{"formula": "double perovskite Ba2YTaO6", "sg": "Fm-3m", "xc": "HSEsol", "electronic permittivity": 4.11}
{"formula": "antifluorite Mg2Ge", "sg": "Fm-3m", "case": "single point on the r2SCAN geometry", "xc": "PBEsol-1/2", "calculated band gap [eV]": 1.4, "experiment": "band gap 0.55 eV (polycrystal, thermal gap, extrapolated to 0 K)"}
{"formula": "Na2Ga2GeS6", "sg": "Fdd2", "xc": "HSE06", "volume [Å³ per atom]": 24, "experiment": "volume 23.31 Å³/atom (293 K, diffraction)"}
{"formula": "B2 LuIr", "sg": "Pm-3m", "xc": "r2SCAN+D4", "net magnetic moment [μB per atom]": 0.0}
{"formula": "Ag1 Bi1 P2 Se6", "sg": "R-3", "xc": "HSE06+D3", "lattice constant a [Å]": 6.585, "lattice constant c [Å]": 38.574, "experiment": "a = 6.652, c = 39.615 Å (single crystal, 298 K, single-crystal X-ray diffraction)"}
{"formula": "cubic perovskite TlMnCl3", "sg": "Pm-3m", "xc": "BLYP", "lattice constant a [Å]": 5.144, "experiment": "a = 5.025 Å (G0, cubic perovskite, 297 K)"}
{"formula": "monoclinic B2S3", "sg": "P21/c", "xc": "B3LYP", "remark": "it relaxed far from the starting structure", "calculated least direct gap [eV]": 4.12}
{"formula": "OsO2", "sg": "P42/mnm", "xc": "rev-vdW-DF2", "calculated band gap [eV]": 0.0}